Simulation summary

thallium fluoride (space group I-43d) by r²SCAN+rVV10 => volume 25.3 Å³ per atom; vs experiment: TlF (Pma2): volume = 21.63 Å³/atom (diffraction)